Computed values

At the PBE+D3(BJ) level, ordered SnMoS3.5Se0.5 in P3m1 (uniaxial [11-20] strain of +1.5%) shows an average transverse strain of -0.372 %.

At the DFT-r2SCAN level, GeSi2O6 in C222 (-0.5% uniaxial strain along [001]) shows a calculated E_g (direct) of 5.433 eV.

At the MACE-MPA-0 (machine-learned potential) level, rock-salt TiB shows a G_VRH of 100.0 GPa, a modulus of elasticity (Hill average) of 255.3 GPa, a c11 of 415.5 GPa, a c12 of 77.31 GPa, a c44 of 69.35 GPa and a Hill-averaged Poisson ratio of 0.276. Experiment gives TiB (Pnma) a Young's modulus of 467 GPa.

According to WC, Pd7Se2 in P21/c has a density of states N(E) averaged over approximately E_F ± 0.4 eV of 0.556 states/eV per atom.

According to DFT-PBE, ordered In0.5Ga1.5O3 in R3 (+2.4% biaxial strain parallel to (0001), zero out-of-plane strain) has a calculated VBM–CBM gap of 1.7 eV. As measured, In0.5Ga1.5O3 (alloy) has a band gap of 4.55 eV (film).

At the DFT-PBEsol level, Hf4PdGe8 in Pmm2 (external pressure of 5 GPa) shows a calculated VBM–CBM gap of 0.0 eV.

At the DFT-PBE level, Fe4Pt3Pd in Cmmm ((010)-plane biaxial strain: +0.5%) shows an atomic volume of 14 Å3/atom.

At the DFT (LDA) level, CuAsH4 in Cmmm (external pressure of 4 GPa) shows an atomic volume of 8 Å3/atom.

At the MACE-MPA-0+D3(BJ) (machine-learned potential) level, ordered In0.5Ga0.5S0.5Se0.5 in P3m1 ((0001)-plane biaxial strain: +1.2%) shows an E(ε) − E(0) of 2.353 meV per atom and an average in-plane stress (tensile positive) of 1.198 GPa.

At the SevenNet-l3i5 (machine-learned potential) level, Sr2HfSi2O8 in P4bm shows a ΔE_f of -3.1 eV/atom.

At the PW91 level, LiPt6Pd in P4/mmm (-1% uniaxial strain along [001]) shows a density of states N(E) averaged over approximately E_F ± 0.2 eV of 1.056 states/eV per atom.

At the DFT-r2SCAN level, CuCd2GaS4 in I-42m shows a Debye temperature from elastic wave velocities of 274.2 K.

At the DFT-r2SCAN level, In2AlAsSb2 in P3m1 ((0001)-plane biaxial strain: +2%) (remark: without LO-TO splitting) shows a highest optical phonon frequency at Γ of 313 1/cm.

At the PET-MAD-S 1.6 (machine-learned potential) level, InGa2P2Sb in P3m1 (remark: without LO-TO splitting) shows a highest optical phonon frequency at Γ of 348 1/cm.

According to DFT (LDA), NbTiSi4 in C2/m (same cell size and shape as ZrTiSi4) has a density of states N(E) averaged over approximately E_F ± 0.4 eV of 0.427 states/eV per atom.

According to PW91, NaSn2As2 in R-3m has a density of states N(E) averaged over approximately E_F ± 0.2 eV of 0.345 states/eV per atom.

According to DFT (LDA), ZrCo7Si8 in Pmmm (remark: doubtful: it includes the strain energy of another functional's geometry) has a ΔE_f of -0.5 eV/atom.

At the MACE-MPA-0 (machine-learned potential) level, Ta2NbSi6 in C222 (remark: without LO-TO splitting) shows a highest optical phonon frequency at Γ of 394 1/cm.

At the DFT-PBEsol level, YLuSi2O7 in C2 (external pressure of 1.5 GPa) shows a largest O–ligand distance in the first coordination shell of 1.639 Å and a change in cell volume of -1.016 %.

According to optB88-vdW, Sb2Te3 in R-3m (external pressure of 4.5 GPa) has an atomic volume of 30 Å3/atom. In experiments on Sb2Te3 (R-3m) at ambient pressure, the volume is 31.24 Å³/atom (diffraction).

At the DFT-PBE level, AuAlSe2 in P3m1 shows a ρ of 5.950 g/cm3, a mean distance to the closest neighbouring atom of 2.478 Å, a unit cell dimension a of 4.239 Å and an average distance from the Al site to its 4 nearest neighbors of 2.559 Å.

At the GFN1-xTB (tight binding) level, GeSi2 in P-3m1 (uniaxial [1-100] strain of -2.4%) shows a lowest zone-centre optic mode frequency (negative when imaginary) of 59.16 1/cm.

According to MACE-MPA-0 (machine-learned potential), Ti2NbVN4 in R3m ((10-10)-plane biaxial strain: +1.5%) has an atomic volume of 10 Å3/atom.

At the DFT-PBE level, HfGeO4 in I41/a (uniaxial [100] strain of -1.5%) (remark: doubtful) shows a reciprocal of the direction-averaged inverse hole effective mass of 1.333 m_0.

At the r2SCAN+D3(BJ) level, LiI in P63mc shows a c33 of 27.56 GPa, a c44 of 4.96 GPa, a Hill-averaged Poisson ratio of 0.356, a polycrystalline longitudinal sound velocity of 2.662 km s⁻¹, a v_t (polycrystal) of 1.260 km s⁻¹ and a Debye temperature from elastic wave velocities of 133.0 K. Experiment gives LiI (Fm-3m) a longitudinal speed of sound of 2.85 km/s (298 K), a transverse speed of sound of 1.608 km/s (isotropic speed) and a Debye temperature of 200 K (from the low-temperature heat capacity). Experiment gives LiI (NaCl structure, Fm-3m) a Poisson's ratio of 0.262 (polycrystal, 298 K, Voigt-Reuss-Hill average of single-crystal constants, from single-crystal elastic constants).

At the DFT-PBEsol level, PtNi6 in C2/m (ferromagnetic) shows a unit cell dimension a of 10.74 Å, a unit-cell parameter b of 2.554 Å, a cell parameter along the c axis of 6.112 Å, a ρ of 11.63 g/cm3, a mean distance to the closest neighbouring atom of 2.448 Å and a ∠(a, c) of the conventional cell of 111.2 deg.

According to HSE06@PBE, W4Se3Te5 in P3m1 (-0.8% biaxial strain in the (0001) plane) has a calculated E_g (direct) of 1.549 eV.

At the DFT-r2SCAN level, TaNb2VC2 in Cm (uniaxial [100] strain of +1.2%) shows a density of states N(E) averaged over approximately E_F ± 0.2 eV of 0.310 states/eV per atom, an E(ε) − E(0) of 0.893 meV per atom and a uniaxial tensile stress (negative in compression) of 2.126 GPa.

At the DFT-PBEsol level, zinc-blende GaSb in F-43m (uniaxial [001] strain of -1.6%) shows an E(ε) − E(0) of 1.412 meV per atom and a uniaxial tensile stress (negative in compression) of -0.913 GPa.

According to PBE+D3(BJ), HfTe2 in P-3m1 has an atomic volume of 29 Å3/atom.

At the PW91 level, infinite-layer CaCoO2 in P4/mmm (uniaxial [100] strain of +1%) shows a density of states N(E) averaged over approximately E_F ± 0.2 eV of 0.772 states/eV per atom, a Fermi velocity averaged over the Fermi surface of 2.679 10⁵ m/s, a spin polarisation near the Fermi level of -73.83 % and a largest local magnetic moment (spin contribution) of 1.671 Bohr magnetons.

According to r2SCAN+D3(BJ), TeI in Aea2 has a ρ of 5.537 g/cm3, a mean distance to the closest neighbouring atom of 2.877 Å, a unit cell dimension a of 18.72 Å, a unit-cell parameter b of 7.272 Å, a cell parameter along the c axis of 4.485 Å and an average distance from the Te site to its first coordination shell of 2.860 Å. When TeI (β, C2/m) is measured, the density is 5.56 g/cm³ (single crystal).